RbVF3 [Pm-3m] by PBEsol -> volume per atom 14.1 Å^3/atom; vs measured: volume = 14.63 Å³/atom (diffraction)
trigonal SrBiSbO$_{6}$ [P312, trigonal], at 20 GPa by PBEsol -> volume per atom 12.8 Å^3/atom
orthorhombic TiW [Cmmm, orthorhombic], +2% biaxial strain in the (010) plane by r²SCAN -> volume per atom 16.3 Å^3/atom
Cs2ReCl6 [Fm-3m] by PBEsol -> volume per atom 29.6 Å^3/atom; vs measured: volume = 29.96 Å³/atom (diffraction)
rhombohedral Ta$_{2}$MoCo$_{9}$ [R3m, rhombohedral], +0.8% biaxial strain in the (0001) plane by PBEsol -> volume per atom 11.5 Å^3/atom
ZnSnO2 [P4mm], at 3 GPa by rev-vdW-DF2 -> volume per atom 15.4 Å^3/atom
AlB2-type vanadium diboride, at 16 GPa by r²SCAN -> volume per atom 7.4 Å^3/atom; vs measured: VB2 (P6/mmm) at ambient pressure: volume = 7.82 Å³/atom (diffraction)
monoclinic HfVS$_{4}$ [C2/m, monoclinic], spins alternating (001) planes by PBE+D3(BJ) -> volume per atom 18.8 Å^3/atom
tetragonal RuNiCuAl [P4mm, tetragonal], +2% uniaxial strain along [001] by WC -> volume per atom 12.2 Å^3/atom
rhombohedral tantalum(IV) carbide [R3m, rhombohedral] by PET-OMat-S (machine-learned potential) -> volume per atom 14.3 Å^3/atom; vs measured: TaC (Fm-3m): volume = 11.04 Å³/atom (diffraction)
rhombohedral RuNiSi$_{4}$ [R-3m, rhombohedral], at 7.5 GPa by MACE-MPA-0 (machine-learned potential) -> volume per atom 13.8 Å^3/atom
tetragonal MnCuCd$_{2}$ [P4/mmm, tetragonal], +2.4% biaxial strain in the (001) plane by MACE-MPA-0 (machine-learned potential) -> volume per atom 17.4 Å^3/atom